DFT results

[SevenNet-0 (machine-learned potential)] YGa2 (P6/mmm): elastic constant C44 = 17.36 GPa, Poisson's ratio νH in the Hill approximation = 0.373, polycrystalline longitudinal sound velocity = 4.180 km/s, transverse acoustic velocity vT in polycrystalline form = 1.879 km/s, elastic-constant Debye temperature TD = 228.1 K
[r²SCAN] ordered In0.25Al0.75As0.75Sb0.25 (Cm), (0 1 0) slab, 10.4 Å film: surface energy γ = 0.7 J/m^2
[r²SCAN] trimanganese tetroxide (I41/a), neutral V(Mn) defect (site 2 of 2), 28-atom cell: max. displacement of host atoms = 0.514 Å
[SG4] La2AgCu (Pmn21), Au substituting for Ag, 1 in 8: average DOS within approximately ±0.4 eV of the Fermi level = 0.964 states/eV per atom
[MACE-MPA-0 (machine-learned potential)] cadmium indium oxide (I41/amd), Ta(In) defect, 1 in 8: ΔE_sub = -2.7 eV
[EV93] ZnPdLa2O6 (R-3), neutral V(La) defect, 30-atom cell: cell spin magnetic moment = 2.987 μ_B, maximum site-projected spin moment = 0.536 μ_B
[r²SCAN] MgCo4Ge6 (I-42m), (001) surface, 8.6 Å film: theoretical band gap Eg = 0.0 eV
[r²SCAN] Ir5ZrP (P4/mmm), neutral Ir(Zr) defect, 28-atom cell: average DOS within approximately ±0.4 eV of the Fermi level = 0.585 states/eV per atom
[GGA-PBEsol] Ti5Pd3 (P4/mmm), neutral Pd vacancy (site 2 of 2), 32-atom cell: average DOS within approximately ±0.4 eV of the Fermi level = 0.974 states/eV per atom
[MACE-MPA-0 (machine-learned potential)] Cu4Ag (C2/m): volume = 13 A^3/atom
[r²SCAN] Co2FeAl (Fm-3m), Sb substituting for Fe, 1 in 8: unit cell dimension a = 5.702 Å, ⟨d⟩ from the doped site to its 8 NNs = 2.517 Å, relative change in mean atomic volume = 2.321 %
[GGA-PBEsol] NiPdScMg (F-43m), neutral Pd(Ni) defect, 32-atom cell, from the pure elements: ΔEf = -1.0 eV
[rVV10] ordered In0.75Ga0.25Se0.75S0.25 (Pm), 2D form, 2 layers (remark: doubtful): ionisation energy = 5.7 eV
[GGA-PBEsol] barium nickel trioxide (P63mc), Ca(Ba) defect, 1 in 6: theoretical widest band gap in the vicinity of the Fermi level = 1.102 eV, theoretical energy separation between the highest filled and lowest empty states = 1.102 eV
[r2SCAN+SOC] Ta4NbIr5 (P4/mmm), (101) surface, 11.3 Å film: theoretical band gap Eg = 0.0 eV
[DFT-LDA] Y4PdZn2Al (R-3m), (10-10) surface, 5.7 Å film: electron work function = 2.8 eV
[GGA-PBEsol] Al3ZnAg4La2 (C222): average DOS within approximately ±0.4 eV of the Fermi level = 0.681 states/eV per atom
[MACE-MPA-0 (machine-learned potential)] Ca3La4 (I4/mmm), (101) surface, 7.4 Å film: surface energy γ = 0.6 J/m^2
[r2SCAN+rVV10] Li4SrBi2 (R-3m), (11-20) surface, 7.2 Å film: surface energy γ = 0.8 J/m^2
[r²SCAN] Pt2HfO6 (P-31m), neutral Hf(i) defect, 27-atom cell: theoretical widest band gap in the vicinity of the Fermi level = 0.372 eV
[GLLB-SC] BiSb3Te6 (Pm): electron effective mass m* = 0.12 m₀
[r²SCAN] AlCu6Co (Pmmm): average DOS within approximately ±0.4 eV of the Fermi level = 0.352 states/eV per atom, maximum site-projected spin moment = 1.884 μ_B
[r²SCAN] TiAg3NaSe4 (P-43m), Sb(Se) defect, 1 in 16: unit cell dimension a = 6.256 Å, ⟨d⟩ from the doped site to its 5 NNs = 2.794 Å, relative change in mean atomic volume = 0.784 %
[r2SCAN+D3(BJ)] Bi2Sb4Se3Te6 (Cm): electron effective mass m* = 0.10 m₀
[GGA-PBEsol] Pd3RhCa2Ge4 (P-4m2): E_form = -0.7 eV per atom
[WC] TaNb7 (I4/mmm), (100) surface, 11.6 Å film (remark: doubtful: it includes the strain energy of another functional's geometry): surface energy γ = 2.4 J/m^2
[r²SCAN] In2NP (P3m1), neutral H interstitial, 32-atom cell, from the pure elements: ΔEf = -0.1 eV
[GGA-PBEsol] SnZrO4 (I-4m2), (1 0 0) slab, 4.0 Å film: surface energy γ = 0.9 J/m^2
[r²SCAN] ordered ZnS0.8Se0.2 (I-4m2), (1 0 0) slab, 7.7 Å film: average nearest-neighbour interatomic distance = 2.291 Å, film thickness t from the outermost nuclear positions = 6.210 Å, shortest interatomic distance d_min = 2.260 Å
[HSE] AgInTe2 (I-42d): theoretical widest band gap in the vicinity of the Fermi level = 1.006 eV, theoretical energy separation between the highest filled and lowest empty states = 1.006 eV [expt.: band gap = 1.03 eV]
[HISS] CoV2BaO8 (P-3), (10-10) slab, 13.4 Å film: maximum site-projected spin moment = 1.124 μ_B
[OFR2] Al2SrH2 (P-3m1): average DOS within approximately ±0.2 eV of the Fermi level = 0.047 states/eV per atom